First-principles data

YNiAl in P-62m, No. 189 was studied in r2SCAN, where its volume equals 18 Å³/atom. Within PW91, HfSnO4 in Cmmm, No. 65 is found to have a volume of 13 Å³/atom. A Fe-on-Rh substitution (FeRh) (12-fold site) in Rh3Si2 in P-3m1, No. 164 (site fraction 1/18) was studied in PBEsol, where its substitutional energy equals 1.2 eV. the (001) rock-salt ScN surface in Fm-3m, No. 225 (film thickness 6.7 Å) was studied in r2SCAN, where its electron affinity (EA) equals 3.1 eV. Within PW91, Sn substituting for In (site 2 of 2) in In3GaP4 in Amm2 (1 in 12) is found to have a theoretical largest eigenvalue gap in the neighborhood of the Fermi level of 0.569 eV and a theoretical electronic gap between occupied and empty levels of 0.000 eV. In the lab, In0.75Ga0.25P (P63mc) shows a band gap of 1.6 eV (nanostructure, 10 K, photoluminescence assigned to band-to-band emission). Within r2SCAN, the (100) SnSi2Ge3 surface in I-4m2, No. 119 (8.1 Å film with H-terminated surfaces) is found to have a theoretical Eg of 1.1 eV. the (110) anatase TiO2 surface (film thickness 6.6 Å) was studied in HSE06, where its theoretical minimum direct band gap equals 3.730 eV. In the lab, bulk TiO2 (anatase, I41/amd) shows a smallest direct gap of 3.98 eV (experiment quoted from earlier work). the (010) Nb3TiO8 surface in Cmmm, No. 65 (film thickness 10.4 Å) was studied in PW91 (remark: doubtful: it includes the strain energy of another functional's geometry), where its E_surf equals 0.7 J/m². Within rev-vdW-DF2, a 2D sheet of SnGeS2 is found to have an E_vac − E_VBM of 5.0 eV. Within PBE, a (111) film of Ni (about 10 Å thick, with Fe for the outermost Ni) is found to have a net magnetization of 1.4 μB/atom. the (110) HfZrO4 surface in I4_1/a, No. 88 (film thickness 3.6 Å) was studied in MACE-MPA-0 (machine-learned potential), where its E_surf equals 0.8 J/m². Within LDA, the neutral Ti vacancy (VTi) in cubic SrTiO3 in Pm-3m, No. 221 (periodic cell with 40 atoms) is found to have an average outward displacement of the defect's nearest neighbors of 0.069 Å and a maximum host-atom displacement Δr_max of 0.127 Å. Within SevenNet-0 (machine-learned potential), Fe2CoNi in Cm, No. 8 is found to have a volume of 11 Å³/atom. A 2D sheet of HfZrSSe3 in Pm, No. 6 (1L nanosheet) was studied in LDA, where its electron affinity (EA) equals 5.4 eV. Within MACE-MPA-0 (machine-learned potential), CoAl2 in P-3m1, No. 164 is found to have a formation enthalpy of -0.2 eV per atom. Cs3RbSe6 in Cm, No. 8 was studied in MACE-MPA-0 (machine-learned potential) (remark: doubtful: it relaxed to a cell whose proportions differ from the given one's by over 8%), where its polycrystalline transverse sound velocity equals 1.051 km s⁻¹ and its Debye temperature from elastic constants equals 102.1 K. Within PBE, In substituting for Sn (site 1 of 2) in NaLiSn4As4 in P-1 (1 in 12) is found to have a substitutional energy of 0.2 eV. AlCo3 in Pm-3m was studied in EAM (force field), where its volume equals 10 Å³/atom. Within PBEsol, N substituting for O (site 2 of 2) in ScInGa2O6 in R3 (16.7% N) is found to have a theoretical largest eigenvalue gap in the neighborhood of the Fermi level of 1.646 eV and a theoretical electronic gap between occupied and empty levels of 0.185 eV. The (010) surface of sinoite (Si2N2O) (film thickness 5.5 Å) was studied in PBE, where its theoretical Eg equals 2.6 eV. A (0001) film of HfSn2 (about 13 Å thick, with Pb for the outermost Sn) was studied in PBEsol, where its density of electronic states g(E) within roughly 0.2 eV on either side of the Fermi level equals 0.698 states/eV per atom. the (11-20) Ga2CO surface in P3m1, No. 156 (film thickness 8.3 Å) was studied in MACE-MPA-0 (machine-learned potential), where its E_surf equals 0.8 J/m². A 2D sheet of CdMnCl4 in P2/m, No. 10 (1L nanosheet) was studied in LDA, where its E_vac − E_VBM equals 6.5 eV. Within HSEsol, the (11-20) InGaPAs surface in P3m1, No. 156 (film thickness 6.1 Å) is found to have a theoretical Eg of 1.6 eV. SbAlSe3 in P3m1, No. 156 was studied in PBEsol, where its theoretical largest eigenvalue gap in the neighborhood of the Fermi level equals 0.769 eV and its theoretical electronic gap between occupied and empty levels equals 0.769 eV. The (100) surface of IrSbTe in Pca21 (16.0 Å film) was studied in r2SCAN (remark: doubtful: it includes the strain energy of another functional's geometry), where its E_surf equals 1.1 J/m². A (11-20)-cut slab of In2PAs (approximately 10 Å thick, {110} in cubic notation, with aluminum replacing the outermost indium) was studied in PBEsol, where its density of electronic states g(E) within roughly 0.2 eV on either side of the Fermi level equals 0.468 states/eV per atom. Within r2SCAN, the (101) TiNiSi4 surface in P4/mmm, No. 123 (film thickness 6.3 Å) is found to have a density of electronic states g(E) within roughly 0.2 eV on either side of the Fermi level of 0.345 states/eV per atom. Within r2SCAN, Pd3PtSiGe3 in Imm2, No. 44 is found to have a density of electronic states g(E) within roughly 0.4 eV on either side of the Fermi level of 0.224 states/eV per atom and an alloy formation enthalpy from the I4mm parent compounds Pd4SiGe3 and Pt4SiGe3 of -3.563 meV/atom. A (100) film of YScN2 (about 8 Å thick ({110} on the underlying cubic axes), with La for the outermost Y) was studied in HSE06, where its E_vac − E_VBM equals 2.7 eV. Mo2WC3 in R32, No. 155 was studied in r2SCAN (remark: doubtful: it includes the strain energy of another functional's geometry), where its formation enthalpy equals -0.2 eV per atom. Within HSE06@PBE, Y2Zr2O7 in Fd-3m is found to have a theoretical Eg of 4.6 eV.